First-principles data

Compound; Symmetry; System; Functional; Cell volume per atom [Å³/atom]; lab value
magnesium rhenium oxide (Mg2Re2O7); Fd-3m; -; GGA-PBEsol; 11.4; -
PtPdNi2Ge4; Pm; -3.6% uniaxial strain along [010]; GGA-PBEsol; 14.6; -
Co-Al-Fe compound Co4Al3Fe; P4/mmm; -; MACE-MPA-0 (machine-learned potential); 11.7; -
alpha-quartz SiO2; P3221; -; MACE-MPA-0 (machine-learned potential); 13.4; volume 12.54 Å³/atom (diffraction)